DFT results

SrCl2·2H2O (space group C2/c), (001) surface, ending in H over O and H, from the bulk band edges
functional: r²SCAN+rVV10
electron affinity: 1.54 eV

K3HoV2O8 (space group P-3m1), (01-12) surface, ending in O over KO, from the bulk band edges
functional: r2SCAN meta-GGA
remark: 4f levels left out
electron affinity: 3.00 eV

Ca₃ZnO₄ (space group P4/mmm), (210) surface plane, terminated by Ca₂O₂ over CaZnO₂, from the bulk band edges
functional: HSE06 hybrid DFT
electron affinity: 0.20 eV

BiB₂O₄F (space group P3₂), (101̄0) surface plane, terminated by F (out of BiF₂) over O and Bi, from the bulk band edges
functional: r2SCAN meta-GGA
electron affinity: 2.91 eV

Ti2Pt2GaBi (space group I-42d), (112) surface, ending in Ti over Ti and Pt, from the bulk band edges
functional: HSE06 hybrid DFT
electron affinity: 2.97 eV

LaCuZr₂N₄ (space group Cmcm), (001) surface plane, terminated by half a plane of LaCuN over N, from the bulk band edges
functional: r2SCAN meta-GGA
electron affinity: 2.74 eV

Ca₄GaNbO₈ (space group P2₁/c), (101̄) surface plane, terminated by Ca over O, from the bulk band edges
functional: r2SCAN meta-GGA
electron affinity: 1.21 eV

ordered GeSe₀.₅S₁.₅ (space group Cm), (201̄) surface plane, terminated by S over Se, from the bulk band edges
functional: HSE06 hybrid DFT
electron affinity: 4.18 eV

Zn₃BeO₄ (space group Pmn2₁), (010) surface plane, terminated by Zn₂O₂ over BeO, from the bulk band edges
functional: HSE06 hybrid DFT
electron affinity: 3.56 eV

Na3GaS3 (space group P21/c), (10-2) surface, ending in Na over Na and 2 S, from the bulk band edges
functional: r2SCAN meta-GGA
electron affinity: 1.12 eV

Na₂VO(P₂O₇) (space group P2₁/c), (010) surface plane, terminated by Na over O and O, from the bulk band edges
functional: HSE06 hybrid DFT
electron affinity: 2.47 eV

Ba₄TiAs₄ (space group P4̄3n), (100) surface plane, terminated by 2 Ba over 2 As (out of Ba₄As₂) and Ti, from the bulk band edges
functional: HSE06 hybrid DFT
electron affinity: 1.05 eV

RbSb2(PO4)(SO4)2 (space group P-1), (011) surface, ending in Rb over O, from the bulk band edges
functional: HSE06 hybrid DFT
electron affinity: 1.05 eV

Li₂CaGeO₄ (space group I4̄2m), (100) surface plane, terminated by 2 O over Li₂CaGe, from the bulk band edges
functional: r2SCAN meta-GGA
electron affinity: 2.92 eV

La₅CuTi₂O₇S₅ (space group Pnma), (101) surface plane, terminated by Cu over O, from the bulk band edges
functional: HSE06 hybrid DFT
electron affinity: 2.62 eV

YMgScSe₄ (space group Imma), (001) surface plane, terminated by half a plane of Mg over Sc₂Se₄, from the bulk band edges
functional: HSE06 hybrid DFT
electron affinity: 4.23 eV

ordered Mg₀.₇₅Zn₀.₂₅O (space group Cmmm), (241) surface plane, terminated by Mg₃ZnO₄ over Mg₃ZnO₄, from the bulk band edges
functional: r2SCAN meta-GGA
electron affinity: 1.43 eV

Na₃POS₃ (space group Cmc2₁), (100) surface plane, terminated by Na over S, from the bulk band edges
functional: r2SCAN meta-GGA
electron affinity: 2.10 eV

La2MgO4 (space group Cmce), (010) surface, ending in O over La, from the bulk band edges
functional: HSE06 hybrid DFT
electron affinity: 0.48 eV

InV₂O₆ (space group C2), (010) surface plane, terminated by V over 2 O, from the bulk band edges
functional: HSE06 hybrid DFT
electron affinity: 6.71 eV

PbZrO₃ (space group I4/mcm), (001) surface plane, terminated by PbO over ZrO₂, from the bulk band edges
functional: r2SCAN meta-GGA
electron affinity: 3.06 eV

Cs₂SnI₆ (space group Fm3̄m), (331) surface plane, terminated by CsI₃ over Sn, from the bulk band edges
functional: r²SCAN+rVV10
electron affinity: 5.44 eV

Cr(BF₄)₂ (space group C2/c), (111̄) surface plane, terminated by F over B, from the bulk band edges
functional: r²SCAN+U
electron affinity: 5.09 eV

BaLa₂Cr₂TiO₉ (space group Cmmm), (110) surface plane, terminated by CrO₂ over La, from the bulk band edges
functional: r²SCAN+U
electron affinity: 2.66 eV

CaLaCuSe₂S (space group Cmcm), (001) surface plane, terminated by half a plane of CaCuS over Se, from the bulk band edges
functional: HSE06 hybrid DFT
electron affinity: 3.91 eV

wurtzite InSb, (101̄0) surface plane, terminated by InSb over InSb, from the bulk band edges
functional: HSE06 hybrid DFT
electron affinity: 4.40 eV
observed: InSb (phase not stated): electron affinity 4.59 eV (77 K)

CaSi₂B₂O₈ (space group P1̄), (001) surface plane, terminated by O over 2 O, from the bulk band edges
functional: r2SCAN meta-GGA
electron affinity: 1.47 eV

C₉H₇BrCuN₃O₂ (space group P1̄), (111) surface plane, terminated by OH₂ (out of C₄O₂H₄) over C₄OH₂ (out of C₄O₂H₄) and CuC₄N₂H, from the bulk band edges
functional: r²SCAN+rVV10
electron affinity: 3.34 eV

rock-salt CaTe (space group Fm3̄m), (110) surface plane, terminated by half a plane of CaTe over CaTe, from the bulk band edges
functional: HSE06 hybrid DFT
electron affinity: 2.70 eV
observed: CaTe (Fm-3m): electron affinity 3.53 eV (temperature dependence of conductivity and thermionic emission)

CaZrGeO5 (space group P-1), (10-2) surface, ending in O over O and O, from the bulk band edges
functional: r2SCAN meta-GGA
electron affinity: 3.57 eV

Ag4Bi2O5 (space group Pnna), (101) surface, ending in BiO over O, from the bulk band edges
functional: r2SCAN meta-GGA
electron affinity: 3.01 eV

CuWO4 (space group P-1), (221) surface, ending in 2 O over CuO, from the bulk band edges
functional: r2SCAN meta-GGA
electron affinity: 5.89 eV